DFT results

Formula, Space group, System, Method, Remark, Result, measured
D022 TaAl3, I4/mmm, -, LDA, -, average DOS within approximately ±0.2 eV of the Fermi level 0.149 states/eV per atom, -
As5SbSe4Te5, Cm, -, LDA, doubtful: the gap is so narrow that the bands may be crossed or inverted, "calculated direct gap E_g,dir 0.032 eV", -
ordered Na0.5Li0.5I3O8, P-4, -, PBE, doubtful, electron band mass 1.29 m₀, -
C54 TiGe2, Fddd, -, PET-OMat-S (machine-learned potential), -, total-energy difference E − E_Immm -143.9 meV atom⁻¹, -
cubic Ag2O, Pn-3m, -0.75% uniaxial deformation along [110], PBEsol, -, average volume per atom 17.3 A^3/atom, unstrained Ag2O (Pn-3m): volume = 17.98 Å³/atom (diffraction)
ordered Mg0.5Zn0.5S0.5Se0.5, P3m1, -, r2SCAN+rVV10, doubtful: it includes the strain energy of another functional's geometry, formation energy -1.22 eV/atom, -
ordered AlP0.75As0.25, Pm, "biaxial ε_∥ = -0.75%, (100) plane", PBEsol, doubtful, electron band mass 0.32 m₀, -
Ag5FCl4, I4/mmm, -, PBEsol, -, average volume per atom 20.4 A^3/atom, -
γ-Ge3N4, -, -, PET-OMat-S (machine-learned potential), -, total-energy difference E − E_P31c 113.3 meV atom⁻¹, -
ordered Ta0.5Nb0.5Sb, Imm2, -, PBEsol, -, lowest zone-center optical phonon frequency (negative if imaginary) 103.2 cm^-1, -
AlNbAs2Br2, -, 2D form, PBE, doubtful, E_vac − E_CBM 4.84 eV, -
PbSrCuO3, Imm2, -, LDA, -, theoretical density 8.017 g/cm3; nearest-neighbor distance averaged over all atoms 2.106 Å; lattice parameter along the a axis 3.462 Å; b 3.891 Å; c 12.50 Å; Pb-site bond length averaged over the 7 nearest neighbours 2.574 Å, -
Sc2InGaSe6, P-3m1, -, AM05, without LO-TO splitting, ω_max(Γ) 319 cm^-1, -
NaAuO, Cmme, -, PBE+D4, -, formation energy -0.72 eV/atom, -
ordered GeSe0.8Te0.2, C2/m, at a pressure of 2 GPa, r2SCAN, doubtful, minimum first-shell distance around Ge 2.711 Å; longest Ge–neighbour distance in the first coordination sphere 2.902 Å, -
NiCu2Li, P4/mmm, -, PET-OMat-S (machine-learned potential), -, C44 85.28 GPa; ν_H 0.324; polycrystalline longitudinal sound velocity 4.882 km s⁻¹; transverse acoustic velocity v_T in polycrystalline form 2.489 km s⁻¹; θ_D from the mean sound velocity 368.7 K, -
Mg2Pb3S4Se, Imm2, "biaxial ε_∥ = +3%, (001) plane", PBEsol, -, "calculated direct gap E_g,dir 1.058 eV", -
Ge2Ga2Se5, P-3m1, -, SCAN, doubtful: it includes the strain energy of another functional's geometry, formation energy -0.32 eV/atom, -
CdZn5O6, P31m, -, PBE, -, theoretical density 5.660 g/cm3; nearest-neighbor distance averaged over all atoms 2.016 Å; lattice parameter along the a axis 5.802 Å; c 5.388 Å; Cd-site bond length averaged over the 4 nearest neighbours 2.222 Å, -
KHgCl3, Pm-3m, at a pressure of 0.5 GPa, RPBE, -, average volume per atom 31.5 A^3/atom, -
hcp Ni, P63/mmc, -, PBE, -, spin polarisation in the vicinity of the Fermi level -85.37 %; max. atomic spin moment m_s 0.659 Bohr magnetons, "Ni (Fm-3m): ordered moment = 0.6 μB (for Ni, reduced to saturation at 0 K)"
Ga2SSeTe, -, "2D form, lattice parameters set to Sb2SSeTe values", PBE, -, nearest-neighbor distance averaged over all atoms 2.691 Å; distance between the outermost atomic planes 6.047 Å; mean first-shell distance ⟨R⟩ for the Ga site 2.756 Å, -
CsInClBr, P4mm, -, HSE06@PBE, -, calculated bandgap 3.39 eV, -
Hf2PbSiO8, I-4m2, -, MACE-MPA-0 (machine-learned potential), without LO-TO splitting, ω_max(Γ) 897 cm^-1, -